Computed values

CsVTeO6 in Imma, #74 by r2SCAN → cell volume per atom 14 Å3/atom
LaNi4B in P6/mmm, #191 by r2SCAN → cell volume per atom 13 Å3/atom; vs measured: volume = 13.90 Å³/atom (diffraction)
Cs2SF6 in Fm-3m by r2SCAN → cell volume per atom 20 Å3/atom
potassium hexachloroniobate(V) (KNbCl6) in R3, #146 by r²SCAN+rVV10 → cell volume per atom 29 Å3/atom
Al2MoO6 in P4_2/mnm, #136 by r2SCAN → cell volume per atom 10 Å3/atom
CrVO3 in R3c, #161 by r²SCAN+U → cell volume per atom 10 Å3/atom
MnFeN2 in I-42d, #122 by r2SCAN → cell volume per atom 11 Å3/atom
RbLiMn2P2 in P-3m1 by r²SCAN+rVV10 → cell volume per atom 20 Å3/atom
Li4CrSe2Br3 in P-3m1, #164 by r²SCAN+rVV10 → cell volume per atom 19 Å3/atom
delafossite silver indium oxide by HSE06 → cell volume per atom 15 Å3/atom; vs measured: volume = 14.63 Å³/atom (diffraction)
Hf5Rh2Au4Sn6 in Cm, #8 by r2SCAN → cell volume per atom 23 Å3/atom
Li2V7O9 in C2/m by r2SCAN → cell volume per atom 9 Å3/atom
Zr2Ir3Sn in R-3m, #166 by r2SCAN → cell volume per atom 18 Å3/atom
Tl3MgOF5 in I4mm, #107 by r2SCAN → cell volume per atom 16 Å3/atom
Ba3Pb4Te5Se2 in I4/mmm, #139 by r²SCAN+rVV10 → cell volume per atom 36 Å3/atom
LaOsSi in P4/nmm by PBE → cell volume per atom 22 Å3/atom
Sr5Si3 in I4/mcm, #140 by r2SCAN → cell volume per atom 32 Å3/atom; vs measured: volume = 32.17 Å³/atom (298 K, diffraction)
Cu2CoMnS4 in I-42m, #121 by r2SCAN → cell volume per atom 19 Å3/atom
Sr3Fe2O5 in Immm, #71 by r²SCAN+U+rVV10 → cell volume per atom 14 Å3/atom
Lu2Ti2O5Se2 in I4/mmm, #139 by HSE06 → cell volume per atom 15 Å3/atom
AgMgF5 in P-1, #2 by r2SCAN → cell volume per atom 13 Å3/atom
ordered Mg0.5Cd0.5Pt in P4/mmm, #123 by r2SCAN → cell volume per atom 16 Å3/atom
Cs2TiSiS5 in P-1, #2 by r²SCAN+rVV10 → cell volume per atom 32 Å3/atom
Hf3Rh2C2 in I4/mmm, #139 by r2SCAN → cell volume per atom 14 Å3/atom
Ca6MgNiSn in Immm, #71 by r2SCAN → cell volume per atom 31 Å3/atom
UCuGa in P6_3/mmc, #194 by r2SCAN → cell volume per atom 18 Å3/atom
SrHgSiSe4 in Ama2 by r²SCAN+rVV10 → cell volume per atom 27 Å3/atom
NaAuTe in Cmcm by rev-vdW-DF2 → cell volume per atom 29 Å3/atom; vs measured: NaAuTe (P63/mmc): volume = 25.54 Å³/atom (diffraction)
HfZn3 in Pm-3m, #221 by r2SCAN → cell volume per atom 16 Å3/atom
V2SiO4 in P-3m1, #164 by r2SCAN → cell volume per atom 11 Å3/atom
β-nickel pyrophosphate by r²SCAN+rVV10 → cell volume per atom 10 Å3/atom; vs measured: Ni2P2O7 (P21/c): volume = 10.71 Å³/atom (diffraction)
LaCuIn in P-62m by r2SCAN → cell volume per atom 24 Å3/atom